Simulation summary

compound & symmetry & case & observed & functional & volume [Å³/atom] \\
\hline
SnBaTe2 & R-3m, No. 166 & - & - & r2SCAN & 38 \\
ordered Ga0.75Al0.25As & P-4m2, No. 115 & - & - & r2SCAN & 23 \\
AlB2 & P6/mmm & +1% uniaxial strain along [0001] & - & OFR2 & 9 \\
Zn3PdNi2 & P4/mmm, No. 123 & - & - & PBEsol & 12 \\
Sc4OSe3 & Cmmm, No. 65 & - & - & HSE06 & 18 \\
K2ZnCl4 & I4/mmm & - & K2ZnCl4 (Pna21): volume 28.60 Å³/atom (diffraction) & HSE06 & 27 \\
SnPbNa2Cl6 & R3, No. 146 & - & - & AM05 & 29 \\
Y2S2Te & Immm, No. 71 & - & - & PET-OMat-S (machine-learned potential) & 30 \\
zinc-blende Si0.5Ge0.5 & - & - & - & PBEsol & 21 \\
Ga5SbAs4 & I-4 & - & - & HSE06 & 24 \\
Ga7N5As2 & R3m, No. 160 & - & - & PBEsol & 14 \\
hafnium disulphide & P6_3mc, No. 186 & - & - & vdW-DF3-opt2 & 22 \\
Cd5Se3Te2 & R3m & - & - & bond-order (force field) & 30 \\
Na3ClBr2 & P-3m1, No. 164 & at 0.5 GPa & - & r2SCAN & 24 \\
PtRhTa & P6_3/mmc, No. 194 & - & - & vdW-DF-cx & 15 \\
Zr2Hf3Sc & P-62m, No. 189 & - & - & PBEsol & 22 \\
KIrF6 & R-3m & - & - & SevenNet-0 (machine-learned potential) & 16 \\
CuAg3 & Pmm2, No. 25 & - & - & LDA & 15 \\
rock-salt MgSe & Fm-3m & at 6 GPa & - & r2SCAN & 19 \\
diindium sulfide & Cmcm, No. 63 & -4.5% biaxial strain in the (001) plane & - & HSE06 & 23 \\
NaKS & P4/nmm, No. 129 & - & - & revPBE0 & 29 \\
copper aluminum sulfide & P4_2/m, No. 84 & - & CuAlS2 (I-42d): volume 18.38 Å³/atom (diffraction) & optPBE-vdW & 24 \\
Ta3ZrSi2 & Fmm2, No. 42 & - & - & PBEsol & 16 \\
SnInI2Br & Cm, No. 8 & - & - & PET-MAD-S 1.6 (machine-learned potential) & 41 \\
BiAl2SbTe4 & P2/m, No. 10 & - & - & MS2 & 27 \\
ScNa2CsP2O8 & P-3m1, No. 164 & - & - & HSE06 & 14 \\
VMo2HfC4 & P4/mmm, No. 123 & - & - & PET-MAD-S 1.6 (machine-learned potential) & 10 \\
BeMg2O3 & Cc, No. 9 & - & - & PBEsol & 10 \\
Bi3Y3La3Te2Se & Cm, No. 8 & at 4 GPa & - & r2SCAN & 30 \\
wurtzite InP & P63mc & -2.4% uniaxial strain along [11-20] & unstrained InP (F-43m): volume 25.41 Å³/atom (diffraction) & GFN1-xTB (tight binding) & 26 \\
Sn2S2SeTe & P1, No. 1 & - & - & vdW-DF3-opt1 & 26 \\
barium monotelluride & Pm-3m, No. 221 & at 6 GPa & BaTe (Fm-3m) at ambient pressure: volume 42.62 Å³/atom (diffraction) & PBEsol+D3(BJ) & 31 \\